First-principles data

| crystal | space group | system | observed | method | remark | result |
|---|---|---|---|---|---|---|
| Mo2SnB | R3m | on the lattice of Mo2SnC | - | r2SCAN | - | DOS within ~0.2 eV of E$_{F}$ 0.567 states/eV per atom; mean Fermi velocity ⟨v$_{F}$⟩ 4.229 10⁵ m/s |
| NbMo$_{2}$CrN$_{4}$ | No. 156 | - | - | MACE-MPA-0 (machine-learned potential) | - | Hill-averaged shear modulus G$_{H}$ 164.7 GPa; VRH Young's modulus 430.4 GPa; C11 555.5 GPa; C12 253.6 GPa; C13 254.2 GPa; C33 728.5 GPa |
| C4H12Br4FeP | F-43m | at 2 GPa | - | r2SCAN | - | highest spin moment of any atom 3.814 μB |
| Sc3AuIn2 | P4/mmm | - | - | SOGGA | - | cell volume per atom 21 Å³/atom |
| C10H8I2N2Pt | C2/c | at 2 GPa | - | HSE03 | doubtful | effective mass of electrons 2.40 mₑ |
| C$_{16}$H$_{4}$Cl$_{4}$As$_{4}$ | No. 2 | - | - | rVV10 | - | heat of formation 0.2 eV per atom |
| BaGa$_{4}$O$_{7}$ | No. 31 | (001) in-plane biaxial strain of +1% | - | PBEsol | - | directionally averaged hole effective mass (harmonic mean) 1.458 mₑ; ΔE vs. the undeformed cell 0.472 meV per atom; average in-plane stress (σ$_{xx}$ + σ$_{yy}$)/2 (tensile > 0) 0.772 GPa |
| MnFeAu$_{4}$Pd$_{3}$ | No. 1 | - | - | PBEsol+DMFT | - | highest long-lived on-site d-electron moment in the paramagnetic (PM) phase 4.088 μB; max. instantaneous d moment 4.162 μB |
| GaSe | P63/mmc | - | GaSe (P-6m2): formation enthalpy = -159 kJ/mol, or -0.824 eV/atom (298 K) | RPA@r2SCAN | - | heat of formation -0.3 eV per atom |
| ThOI2 | R3m | - | ThOI2 (phase not stated): formation enthalpy = -228.2 kcal/mol (298 K) | MS0 | doubtful: it includes the strain energy of another functional's geometry | heat of formation -2.4 eV per atom |
| β-manganese monoboride | - | [010] axis strained uniaxially by +0.75% | unstrained MnB (Pnma): volume = 8.59 Å³/atom (300 K, diffraction) | PET-OMat-S (machine-learned potential) | - | cell volume per atom 8 Å³/atom |
| HfFe$_{2}$Ge | No. 225 | - | - | LDA | - | Hill-averaged shear modulus G$_{H}$ 118.2 GPa; VRH Young's modulus 303.8 GPa; C11 406.2 GPa; C12 150.9 GPa; C44 112.2 GPa; Poisson's ratio (Hill) 0.285 |
| Mo$_{2}$Ir | No. 63 | - | - | PBEsol | - | cell volume per atom 15 Å³/atom |
| Mg2GaBiO6 | R3 | - | - | PBEsol | - | effective mass of electrons 0.33 mₑ |
| HfSn4S7Se3 | P3m1 | - | - | HSE06 | - | calculated lowest direct bandgap 2.028 eV |
| Pd$_{2}$AuCuSn$_{4}$ | No. 164 | - | - | PET-OMat-S (machine-learned potential) | - | bulk modulus B 87 GPa |